Computed values

Formula; Symmetry; System; Functional; Remark; Result; experiment
Sr4PtO6; R-3c, rhombohedral; +1% [1-100] uniaxial strain; SevenNet-0 (machine-learned potential); -; V/N 15.4 A^3/atom; unstrained Sr4PtO6 (R-3c): volume = 14.81 Å³/atom (diffraction)
Ge3Si; P3m1; -0.5% uniaxial strain along [0001]; Tersoff (force field); without LO-TO splitting; highest phonon wavenumber at q = 0 (without LO–TO splitting) 431 cm⁻¹; -
YScGaN3; P3m1, trigonal; -; PET-MAD-S 1.6 (machine-learned potential); -; lowest optical phonon frequency at Γ (imaginary shown as negative) 90.22 cm⁻¹; -
Pb2GeSe3; P-3m1, trigonal; biaxially strained by -0.5% in the (10-10) plane; PBE; -; "strain energy E_s 0.402 meV/atom; mean in-plane stress (negative in compression) -0.466 GPa"; -